DFT results

[SevenNet-l3i5 (machine-learned potential)] Ni3Cu3InBi (Pm), (001) in-plane biaxial strain of +0.5% (remark: doubtful: it relaxed to a cell whose proportions differ from the given one's by over 8%): average volume per atom = 14.6 Å³/atom
[GGA-PBE] InGaSe2, sheet (remark: doubtful): harmonic average of the effective mass of holes over crystal directions = 2.924 mₑ
[GGA-PBE] KGdIr2S6 (P4/mmm): average volume per atom = 20.5 Å³/atom
[GGA-PBEsol] In2Ge2O7 (Fd-3m), +3.6% biaxial strain in the (001) plane, other dimensions held: elastic strain energy = 38.26 meV per atom, mean in-plane stress (negative in compression) = 15.28 GPa
[DFT-LDA] Si2GeC (P-4m2), -0.8% uniaxial strain along [110]: average volume per atom = 14.7 Å³/atom
[Tersoff (force field)] wurtzite ZnO, uniaxial [1-100] strain of +1.6%, laterally clamped (remark: without LO-TO splitting): highest phonon wavenumber at q = 0 (without LO–TO splitting) = 668 cm^-1; vs measured: ZnO (P63mc): highest zone-centre phonon = 552 cm⁻¹ (the silent B1 mode, at 10 K, by inelastic neutron scattering, on a single crystal)
[MACE-MPA-0 (machine-learned potential)] Li8SrCaB4O12 (P2/m), +3% shear, axes [001] and [010]: elastic strain energy = 0.909 meV per atom, stress in shear = 0.907 GPa
[GGA-PBE] HfZrO4 (Pban): average volume per atom = 11.4 Å³/atom
[LAK] PbSi2C3 (P3m1), at a pressure of 6 GPa: theoretical energy gap = 0.92 eV
[GW (G0W0@PBE)] 2H-WSe2, at a pressure of 2 GPa: theoretical energy gap = 1.09 eV; vs measured: WSe2 (2H, P63/mmc) at ambient pressure: band gap = 1.2 eV (bulk, indirect)
[HSE06@PBE] In2PAs (F-43m), (001) in-plane biaxial strain of -1.6%: theoretical Eg^dir = 0.825 eV
[GGA-PBE] Sn4SSe3 (Pm) (remark: doubtful: it includes the strain energy of another functional's geometry): ΔEf = -0.43 eV per atom
[GGA-PBEsol] SnGeO4, sheet, uniaxial strain εxx = +1.6%, x ∥ shortest lattice vector: theoretical Eg^dir = 3.069 eV
[GW (G0W0@PBE)] CdZnSeS (Pmm2), (001) in-plane biaxial strain of -3%: theoretical Eg^dir = 1.575 eV; vs measured: Cd0.5Zn0.5S0.5Se0.5 (wurtzite, P63mc): band gap = 2.43 eV (film, 300 K, optical transmission)
[PBE+D4] NaBaIn3P4 (P-43m) (remark: doubtful): vL (polycrystal) = 3.472 km/s, aggregate shear-wave velocity VS = 0.927 km/s, elastic-constant Debye temperature TD = 102.3 K
[r²SCAN] Hf3Mo3Sn2 (R32), +2.4% (11-20) biaxial strain, out-of-plane dimension fixed: theoretical energy gap = 0.00 eV
[r2SCAN+D4] SiC (P63/mmc) (remark: doubtful: it includes the strain energy of another functional's geometry): ΔEf = 0.46 eV per atom; vs measured: SiC (3C, F-43m): formation enthalpy = -62.7 kJ/mol, or -0.325 eV/atom (298 K)
[vdW-DF-cx] ZrCo6Ge4Si2 (P-6m2): density of states N(E) averaged over approximately EF ± 0.4 eV = 0.730 states/eV per atom
[MACE-MPA-0 (machine-learned potential)] HfZr2SnSe8 (I-4): frequency of the lowest Γ-point optical mode (negative values denote imaginary frequencies) = 32.24 cm^-1
[PBE+D3(BJ)] TaPtTe4 (P2/m): length of lattice vector a = 5.821 Å, b-axis lattice constant = 3.841 Å, cell length c = 6.983 Å, mass density = 9.431 g/cc, mean nearest-neighbour (NN) spacing = 2.736 Å, conventional-cell β = 91.11 deg
[HSE06@PBE] Zn2SSe (P3m1), +2.4% biaxial strain in the (0001) plane: theoretical energy gap = 2.52 eV
[DFT-LDA] HfZrSn2S8 (P3m1), +1.6% biaxial strain in the (0001) plane: average volume per atom = 21.9 Å³/atom
[GGA-PBE] BaSr2MgGe2O8 (P-3m1) (remark: doubtful): harmonic average of the effective mass of holes over crystal directions = 1.797 mₑ
[GFN1-xTB (tight binding)] fcc Ti, uniaxial strain ε = +1.6% along [110]: average volume per atom = 18.4 Å³/atom; vs measured: unstrained Ti (P63/mmc): volume = 17.66 Å³/atom (diffraction)